When K2SO4 (space group No. 62) is calculated with r²SCANh, the c33 is 61.2 GPa, the c44 is 13.8 GPa and the c66 is 20.7 GPa.
When Zr2InC MAX phase is calculated with LAK, the isotropic shear modulus is 86.8 GPa, the orientation-averaged Young's modulus is 209 GPa, the aggregate Poisson's ratio is 0.206, the c11 is 254 GPa, the c12 is 60.2 GPa and the c13 is 54.6 GPa.
When L10 FePt is calculated with revTPSS, the volume per atom is 13.5 Å^3/atom. In experiments on FePt (P4/mmm), the volume is 13.70 Å³/atom (diffraction).
We ran revPBE on MnNi (space group P4/mmm) and found that its formation enthalpy is -0.19 eV atom⁻¹.